Simulation summary

When Ga2B3N5 (space group Cm) is calculated with GGA-PBEsol, the average electron effective mass is 0.44 m0. We ran HSE on orthorhombic YbRuO3 (space group Pnma, no. 62) and found that its magnetization M is 0.40 μ_B/atom. When WC-type molybdenum monocarbide (ε_biax = +1.5% in the (0001) plane) is calculated with r²SCAN, the mean density of states in a window of roughly ±0.2 eV centred on EF is 0.206 states/eV per atom, the ⟨vF⟩ is 5.715 10⁵ m/s, the strain-induced change in total energy is 11.04 meV per atom and the average in-plane stress (σxx + σyy)/2 (tensile > 0) is 11.11 GPa. We ran PET-OMat-S (machine-learned potential) on rhombohedral BaSn (space group R-3m, no. 166) and found that its relative total energy (P63/mmc phase taken as zero) is 197.7 meV per atom. We ran MACE-MPA-0+D3(BJ) (machine-learned potential) on rhombohedral PbLaPSe (space group R3m, no. 160) and found that its volume is 28.1 Å^3/atom. When tetragonal Pb4HgSeTe4 (space group I4mm, no. 107) is calculated with r2SCAN+rVV10, the ΔEf is -0.40 eV per atom. We ran HSE on tetragonal In3Ga2Sb4As (space group I-4m2, no. 119) and found that its theoretical lowest direct band-gap energy E_dir is 0.204 eV. We ran PET-OMat-S (machine-learned potential) on V2CrSi6 (space group C222) (+3% biaxial strain in the (100) plane) and found that its strain-induced change in total energy is 27.55 meV per atom and its average in-plane stress (σxx + σyy)/2 (tensile > 0) is 11.15 GPa. We ran PET-OMat-S+D3(BJ) (machine-learned potential) on monoclinic Cd5MgS5Se (space group Cm, no. 8) and found that its K0 is 57 GPa. When Ga2Al3BAs6 (space group Cm) (+2.4% biaxial strain in the (010) plane) is calculated with GFN1-xTB (tight binding), the volume is 21.5 Å^3/atom. When tetragonal Y2Pb (space group P4/nmm, no. 129) (lattice fixed to that of Y2Sb) is calculated with HSE, the C33 is 163.7 GPa, the C44 is 39.52 GPa, the ν_VRH is 0.254, the longitudinal sound velocity vl (polycrystalline) is 4.104 km/s, the polycrystalline transverse sound velocity is 2.356 km/s and the elastic Debye temperature θD is 256.1 K. When hexagonal CoPd5 (space group P-6m2, no. 187) (ε_biax = +0.8% in the (0001) plane) is calculated with MVS, the magnetization M is 0.65 μ_B/atom. We ran HISS on TiMoMgC (space group P63mc) (on the lattice of TiMoInC) and found that its mean density of states in a window of roughly ±0.2 eV centred on EF is 0.463 states/eV per atom. When SrPb2Te3 (space group P-3m1) is calculated with SCAN+rVV10, the ΔEf is -0.88 eV per atom. We ran SevenNet-0 (machine-learned potential) on tetragonal Ta6ON5 (space group I4/mmm, no. 139) and found that its volume is 12.8 Å^3/atom. When cubic tellurium (space group Pm-3m, no. 221) (at 1.5 GPa) is calculated with PET-OMat-S (machine-learned potential), the longitudinal sound velocity vl (polycrystalline) is 3.370 km/s, the polycrystalline transverse sound velocity is 1.417 km/s and the elastic Debye temperature θD is 150.6 K. In experiments on Te (P3121) at ambient pressure, the longitudinal speed of sound is 2610 m/s and the Debye temperature is 153 K (low temperature limit). In experiments on Te (P3221) at ambient pressure, the transverse speed of sound is 1.41 km/s (polycrystal, 98% dense, ultrasonic pulse-echo). We ran r2SCAN+rVV10 on cubic W3Pb (space group Pm-3n, no. 223) (ε_biax = +0.5% in the (111) plane) and found that its mean density of states in a window of roughly ±0.2 eV centred on EF is 0.556 states/eV per atom, its strain-induced change in total energy is 0.828 meV per atom and its average in-plane stress (σxx + σyy)/2 (tensile > 0) is 1.571 GPa. When monoclinic C20H28I2O4 (space group P2_1/c, no. 14) is calculated with DD-r2SCANH, the theoretical lowest direct band-gap energy E_dir is 6.278 eV. We ran PBEsol+DMFT on monoclinic Mn4P3 (space group C2/m, no. 12) (at 12 GPa) and found that its maximum dynamically screened moment of a d shell in the paramagnetic state is 1.830 μB and its maximum short-time (τ = 0) d-shell moment is 2.509 μB. When HfZr2NbTe8 (space group P2/m) is calculated with optB88-vdW, the mean density of states in a window of roughly ±0.4 eV centred on EF is 0.477 states/eV per atom. We ran r²SCAN on InSb (space group Cmcm) and found that its lattice parameter a is 6.079 Å, its b-axis length is 6.165 Å, its unit-cell edge length c is 18.42 Å, its density ρ is 6.831 g/cc, its average nearest-neighbour interatomic distance is 2.968 Å and its shortest bond length from Sb to its first coordination sphere is 2.855 Å. In the lab, InSb (cubic, F-43m) shows a density of 5.78 g/cm³. When tetragonal TiRu2Ni (space group P4/mmm, no. 123) (lattice fixed to that of WRu2Ni) is calculated with GGA-PBEsol, the C13 is 207.5 GPa, the C33 is 281.4 GPa, the C44 is 157.9 GPa, the maximum local spin moment is 0.000 μB, the ν_VRH is 0.310 and the longitudinal sound velocity vl (polycrystalline) is 6.171 km/s. We ran LDA on tetragonal Sr3Fe2O4Cl2 (space group I4/mmm, no. 139) and found that its mean density of states in a window of roughly ±0.4 eV centred on EF is 0.408 states/eV per atom, its spin polarization ratio near the Fermi energy is -71.96 % and its maximum local spin moment is 2.846 μB. In the lab, it shows an ordered moment of 2.82 μB (for Fe). We ran r²SCAN on orthorhombic Zn2SnSSe2 (space group Imm2, no. 44) and found that its mean density of states in a window of roughly ±0.2 eV centred on EF is 0.178 states/eV per atom.